Calculations on Nb3Sb2Te5 in No. 217 with DFT-HSE06 yield a theoretical Eg^dir of 1.50 eV.
Calculations on the (10-12) surface of Ta4ReN3 in P-6m2 with DFT-r2SCAN yield a specific surface energy of 2.75 J m-2.
With DFT-r2SCAN, we obtain for an InGa3Sb3As(120) slab in No. 31 a specific surface energy of 0.47 J m-2.
With DFT-r2SCAN, we obtain for Mn4GaSe8 in F-43m a surface energy weighted by Wulff facet area fractions of 0.21 J m-2, a Wulff shape flatness of 1, a crystal elongation from the Wulff construction of 1 and an energy of formation for a particle 5 nanometres in size of -0.677 eV per atom.
With HSEsol, we obtain for Cs2Te in Pnma an average volume per atom of 50.6 Å^3/atom.
With DFT-r2SCAN, we obtain for a Mo3N(001) slab in No. 38 a specific surface energy of 2.69 J m-2.
Calculations on Hf23Ti8MoO64 in No. 8 with DFT-r2SCAN (remark: the magnetic order is undecided) yield a magnetic moment of 0.02 μB/atom.
With RPBE, we obtain for an antiperovskite La3InO(100) slab (remark: on the La2O side of (100), with the saddle 0.63 eV below the gas) an activation barrier Ea for dissociating gaseous N2 on the surface, calculated with the RPBE functional of 0.00 eV.
With r2SCAN+D4, we obtain for YCuThTe4 in No. 10 a heat of formation of -1.19 eV per atom.
In experiments on Pt2Sn3 (P63/mmc), the volume is 21.08 Å³/atom (diffraction). With DFT-r2SCAN, we obtain for Pt2Sn3 in No. 194 an average volume per atom of 21.6 Å^3/atom.
With DFT-r2SCAN, we obtain for Sr2Pd3H9 in No. 123 a theoretical density of 5.50 g/cc, an energy above the convex hull of competing phases of 48 meV/atom, an E_coh of 3.02 eV per atom and a total density of states (TDOS) at EF of 0.14 per eV per atom.
With HSEsol, we obtain for Zn2Al2Te5 in No. 4 a theoretical Eg^dir of 2.50 eV, a theoretical density of 5.14 g/cc and an energy above the convex hull of competing phases of 12 meV/atom.
With r2SCAN+rVV10, we obtain for Mg2GaSbO6 in No. 146 a theoretical density of 5.42 g/cc, an energy above the convex hull of competing phases of 28 meV/atom and an E_coh of 5.01 eV per atom.
Calculations on Sr2CoRuO6 in No. 127 (double counting: fixed, kelvin: 1200) with PBEsol+DMFT at 1200 K with a fixed double counting, paramagnetic yield a theoretical paramagnetic-phase band gap from dynamical mean-field theory of 0.0 eV, a maximum persistent local moment μ_loc (one Cartesian component, paramagnetic DMFT) of 2.16 μB and a largest single-axis instantaneous local moment from dynamical mean-field theory of 2.42 μB.
With DFT-r2SCAN, we obtain for Nb3Se4 in No. 176 a B0 of 77 GPa.
In the lab, Sb2Se3 (Pnma) shows a formation enthalpy of -128.7 kJ/mol, or -0.26678 eV/atom (298.15 K). With r2SCAN+rVV10, we obtain for rhombohedral antimony selenide (spin-paired calculation) a heat of formation of -0.27 eV per atom.